CsAu3S2 (P-3m1): theory against experiment

Volume: calculated: WC 26.96 Å³/atom; PET-OMat-S (machine-learned potential) 33.13 Å³/atom; SCAN 29.33 Å³/atom; PBE 33.24 Å³/atom; PET-OMAD-S (machine-learned potential) 28.71 Å³/atom; r²SCAN 30.03 Å³/atom; HSE06 32.84 Å³/atom; r²SCAN+rVV10 27.83 Å³/atom; MS1 31.94 Å³/atom; SevenNet-0 (machine-learned potential) 32.85 Å³/atom; rMS-RPBEl 37.11 Å³/atom; HSEsol 29.49 Å³/atom; PBEsol 28.6 Å³/atom; MACE-MPA-0 (machine-learned potential) 33.93 Å³/atom | lab: 28.11 Å³/atom (diffraction)
Lattice constant c: calculated: HSE06 5.587 Å; PBE 5.608 Å; r²SCAN 5.214 Å; PBEsol 5.293 Å | lab: 5.08 Å (single crystal, single-crystal diffraction)
Lattice constant a: calculated: r²SCAN 6.315 Å; PBE 6.431 Å; PBEsol 6.111 Å; HSE06 6.381 Å | lab: 6.192 Å (diffraction)